Simulation summary

HO2Rh (#11) was studied in r2SCAN, where its crystal density equals 6.02 g/cm^3 and its atomisation energy per atom equals 4.34 eV/atom.

CrKO2 (#166) (u: 5.7, double counting: following, kelvin: 600) was studied in PBEsol+DMFT at 600 K with U = 5.7 eV, paramagnetic, where its paramagnetic DMFT band gap equals 2.8 eV, its maximum persistent local magnetic moment along one axis in the paramagnetic state (DMFT) equals 2.9 μ_B and its largest DMFT instantaneous on-site magnetic moment (z component) equals 3.08 μ_B.

Experiment gives BiI3 (trigonal, D0_5 type, R-3) a formation enthalpy of -150.6 kJ/mol, or -0.3902 eV/atom (298.15 K). Within PBE, BiI3 (#148) is found to have a formation energy of -0.5 eV/atom.

Within DD-r2SCANH with spin-orbit coupling, CdInAlTe4 (I-4) is found to have a DD-r²SCANH direct–fundamental gap difference Eg,dir − Eg of 0.11 eV.

Within a Pourbaix diagram (r2SCAN, with tabulated energies of ions and oxides), Hg3Se4Tl2 (#15) (pH: 7) is found to have a maximum Pourbaix decomposition energy at pH 7 from −0.7 to 0.7 V of 0.51 eV/atom, a max. dissolved or volatilized atom fraction (O and H not counted, pH 7, E = −0.7 to 0.7 V) of 67 % and a PBR based on oxygen-containing solid products at the largest decomposition driving force (pH 7, −0.7 to 0.7 V) of 0.0.

Within r2SCAN, Na2MgGaF7 (Imma) is found to have an average volume per atom of 12 Å^3/atom.

LiAuSe (Cmme) was studied in r2SCAN+rVV10, where its crystal density equals 7.38 g/cm^3, its formation energy with respect to competing phases equals 64 meV atom⁻¹ and its atomisation energy per atom equals 3.39 eV/atom.

Cs2TlSbCl6 (R-3) was studied in HSE06, where its calculated electronic band gap equals 2.4 eV.

Na2MnNiH6 (P4/mbm) was studied in r2SCAN, where its crystal density equals 3.05 g/cm^3, its formation energy with respect to competing phases equals 45 meV atom⁻¹ and its atomisation energy per atom equals 2.58 eV/atom.

Ca2ClO3Ru (#7) was studied in r2SCAN+rVV10, where its maximum local magnetic moment equals 0.55 μ_B, its μ0M equals 0.00 T and its energy by which FM order is favored over the best competing order equals -3 meV per magnetic atom.

EuIn2Pd (#63) was studied in r2SCAN, where its maximum local magnetic moment equals 6.80 μ_B, its μ0M equals 0.88 T, its absolute spin polarisation at the Fermi level equals 43 % and its energy by which FM order is favored over the best competing order equals 8 meV per magnetic atom.

KNbTe2 (#194) was studied in r2SCAN, where its formation energy equals -0.8 eV/atom.

Within r2SCAN+U, PrCoO3 (Pnma) is found to have a formation energy of -2.5 eV/atom.

Within r2SCAN+rVV10, LiCa2AuP2 (P-6m2) is found to have a formation energy of -1.1 eV/atom.

Bi2O6TiZn (#99) was studied in an optimally tuned hybrid (PBE-based), where its tuned short-range exact-exchange mixing parameter equals 16.5 % and its spread of the WF selected for tuning equals 1.99 Å².

In the lab, Co2O5Sr2 (Ima2) shows a volume of 13.36 Å³/atom (diffraction). Within r2SCAN+U, Co2O5Sr2 (#9) is found to have an average volume per atom of 13 Å^3/atom.

Within PBEsol, orthorhombic NiSiTi is found to have a calculated electronic band gap of 0.0 eV.

As measured, NaFeF3 (Cmcm) has a volume of 11.95 Å³/atom (300 K, diffraction). NaFeF3 (Cmcm) was studied in r2SCAN+U, where its average volume per atom equals 12 Å^3/atom.

Within r2SCAN, LiGe2BN4 (Pc) is found to have a crystal density of 4.92 g/cm^3, a formation energy with respect to competing phases of 144 meV atom⁻¹ and an atomisation energy per atom of 4.88 eV/atom.

Rb2RhH5 (Fmm2) was studied in r2SCAN, where its average volume per atom equals 20 Å^3/atom.

At2CsRb (#166) was studied in r2SCAN, where its average volume per atom equals 59 Å^3/atom.

Within r2SCAN, CaCuFSe (#129) is found to have an average volume per atom of 16 Å^3/atom.

CoO (#194) was studied in r2SCAN+U+rVV10, where its total magnetic moment per atom equals 0.0 μB/atom.

Within r2SCAN, CaPtAu4 (P63mc) is found to have an average volume per atom of 19 Å^3/atom.